DFT results

Q: What does GW (G0W0@r2SCAN) give for Ac₈(AsO₃)₇(AsO₄) (space group Pm)?
A: The computed band gap is 4.55 eV.

Q: What does HSE give for Hg₂CdZnS₄ (space group I-4)?
A: The computed band gap is 1.45 eV.

Q: What does evGW0 give for CaMg₂S₃ (space group P-3m1)?
A: The computed band gap is 4.91 eV.

Task: estimate the GGA-PBE result for AuBe5-type ZrNi5 (space group F-43m).
Answer: computed band gap 0.00 eV
Measurements on it find a band gap of 0 eV (AuBe5 type, a metal, no gap).

Task: estimate the DD-r2SCANH with spin-orbit coupling result for Cs₂PdBr₄ (cesium tetrabromopalladate) (space group P4/mmm).
Answer: computed band gap 4.40 eV

Q: What does DD-r2SCANH with spin-orbit coupling give for LiAgO₂ (space group C2/m)?
A: The computed band gap is 1.89 eV.

Q: What does r2SCAN+rVV10 give for CsTaN₂ (space group I-42d)?
A: The computed band gap is 2.61 eV.
In the lab, CsTaN2 (Fd-3m) shows a band gap of 2.2 eV (powder, diffuse reflectance).

Task: estimate the HSE06+D3 result for MgGa₂Se₄ (magnesium gallium selenide) (space group P-42m).
Answer: computed band gap 2.38 eV
Measurements on MgGa2Se4 (defect chalcopyrite-like, tetragonal, I-4) find a band gap of 2.96 eV (powder, 300 K, UV-Vis-NIR diffuse reflectance).

Task: estimate the HSE result for CuBSeS (space group Pna21).
Answer: computed band gap 2.78 eV

Q: What does HSE give for In(SeO₄)(OH) (space group Cc)?
A: The computed band gap is 4.68 eV.

Task: estimate the HSE result for ZnInIO6 (space group P312).
Answer: computed band gap 2.40 eV

Q: What does GGA-PBE give for CsSn₂ (space group P-3m1)?
A: The computed band gap is 0.00 eV.

Task: estimate the r²SCAN result for Rh₂GaSi (space group P2₁/m).
Answer: computed band gap 0.00 eV

Q: What does HSE give for CsScS2 (space group R-3m)?
A: The computed band gap is 2.59 eV.

Task: estimate the r²SCAN result for KScCu2Sn2 (space group R-3m).
Answer: computed band gap 0.00 eV

Q: What does r²SCAN give for LaRhGa (space group Pnma)?
A: The computed band gap is 0.00 eV.